{"compound": "Fe3B2", "space_group": "P4/mbm", "method": "DFT (r2SCAN)", "volume [Å3/atom]": 8.8}
{"compound": "Bi2TeSe6", "space_group": "R-3m", "method": "r²SCAN+rVV10", "volume [Å3/atom]": 27.6}
{"compound": "Tm2Sr3Si5", "space_group": "P2_1/m", "method": "DFT (r2SCAN)", "volume [Å3/atom]": 25.0}
{"compound": "Ba5GeN2", "space_group": "Pm", "method": "DFT (r2SCAN)", "volume [Å3/atom]": 35.9}
{"compound": "WAl6O12", "space_group": "R-3", "method": "hybrid DFT (HSE06)", "volume [Å3/atom]": 8.8}
{"compound": "Ga3AuO6", "space_group": "P2/m", "method": "r²SCAN+rVV10", "volume [Å3/atom]": 11.9}
{"compound": "NiTi5N", "space_group": "C2/m", "method": "DFT (r2SCAN)", "volume [Å3/atom]": 14.2}
{"compound": "Ta2Os2Ir4GaCu3S16", "space_group": "I-42m", "method": "hybrid DFT (HSE06)", "volume [Å3/atom]": 17.5}
{"compound": "In2FeSiSe6", "space_group": "C2", "method": "r²SCAN+rVV10", "volume [Å3/atom]": 26.4}
{"compound": "Ga2ZnSrS5", "space_group": "P2_12_12_1", "method": "DFT (r2SCAN)", "volume [Å3/atom]": 23.3}
{"compound": "SnZnAg2S3", "space_group": "I-42m", "method": "r²SCAN+rVV10", "volume [Å3/atom]": 20.9}
{"compound": "CuAgO2", "space_group": "C2/m", "method": "DFT (r2SCAN)", "volume [Å3/atom]": 12.0, "experimental value": "CuAgO2 (R-3m): volume = 12.39 Å³/atom (diffraction)"}